First-principles data

As measured, Au0.5Ag0.5 (alloy, Fm-3m) has a plasma energy of 9.02 eV (film, Drude term of a Drude plus two-critical-point model). PBEsol with spin–orbit coupling predicts that L10 AgAu in P4/mmm has a plasma energy of 8.0 eV, a root mean square Fermi speed of 1.23 ×10⁶ m/s, a coupling weighted logarithmic mean phonon energy of 10 meV, a coupling weighted root mean square phonon energy of 12 meV, a lambda times mean square phonon energy of 23 meV² and a phonon energy below which half of lambda lies of 11 meV.

HSE06 with spin–orbit coupling gives conduction electrons in NaBaP in P-62m a Seebeck coefficient at 300 K (doping 1e+18 per cm³) of -373 μV/K, a Seebeck coefficient at 300 K (doping 1e+19 per cm³) of -188 μV/K and a Seebeck coefficient at 300 K (doping 1e+20 per cm³) of -65 μV/K.

r2SCAN+U gives Zn3Fe8GaO16 in Pm (remark: without LO-TO splitting) a highest zone-center phonon frequency of 679 cm⁻¹.

r²SCAN predicts that LaZnAl2Si in I4mm has a plasma energy (a) of 4.7 eV and a plasma energy (c) of 5.5 eV.